DFT (PBE) gives monoclinic NbTa5N6 [Cm, #8] (under biaxial strain of -0.5% in the (010) plane) a DOS near EF (about ±0.4 eV) of 0.116 states/eV per atom, a strain energy of 1.292 meV/atom and a mean in-plane stress σ∥ (positive = tensile) of -3.328 GPa.

r2SCAN meta-GGA predicts that orthorhombic B3PAs2 [Imm2, #44] (under biaxial strain of +0.8% in the (100) plane) has a strain energy of 2.023 meV/atom and a mean in-plane stress σ∥ (positive = tensile) of 3.139 GPa.

DFT (PBE) predicts that tetragonal Pt2Mn5Re [P4/mmm, #123] (under biaxial strain of -3% in the (001) plane) has a DOS near EF (about ±0.2 eV) of 0.713 states/eV per atom, a spin polarization near the Fermi level of -7.50 %, a highest spin moment of any atom of 2.978 Bohr magnetons, a strain energy of 31.54 meV/atom and a mean in-plane stress σ∥ (positive = tensile) of -13.75 GPa.

DFT (PBEsol) predicts that a two-dimensional structure of ZrHfN2Br2 has an ionization potential of 6.1 eV.

PBE+D3(BJ) gives WMo3Te8 [Pm] a DOS near EF (about ±0.4 eV) of 0.351 states/eV per atom.

optB88-vdW predicts that elpasolite caesium lithium yttrium chloride (+2% [110] uniaxial strain, lateral dimensions fixed) has an average electron effective mass of 1.54 mₑ.

DFT (PBEsol) gives tetragonal stannic sulfide (SnS2) [I-42d, #122] a V/N of 27 Å3/atom.

As measured, Ti3Na2Cl8 (R3m) has a volume of 22.04 Å³/atom (diffraction). r2SCAN meta-GGA predicts that gamma-Ti3Na2Cl8 has a V/N of 21 Å3/atom.

PBE+D3(BJ) predicts that hexagonal AsNbS4 [P-6m2, #187] (in the unit cell of SbNbS4) has a DOS near EF (about ±0.2 eV) of 0.812 states/eV per atom.

RPBE predicts that monoclinic HgCd3STe3 [Pm, #6] has an enthalpy of formation of -0.4 eV atom⁻¹.

r2SCAN meta-GGA gives monoclinic Cd2ZnMg3S3Se3 [Cm, #8] (+1.5% uniaxial deformation along [010]) a maximum first-shell S–neighbour separation r_max of 2.589 Å and an average Poisson strain of -0.523 %.

DFT (PBEsol) predicts that trigonal Zn6S5Se [P3m1, #156] (+1.5% biaxial strain in (0001), no Poisson relaxation) has an avg. NN distance rNN of 2.345 Å, a shortest S nearest-neighbour distance of 2.327 Å and a maximum first-shell S–neighbour separation r_max of 2.360 Å.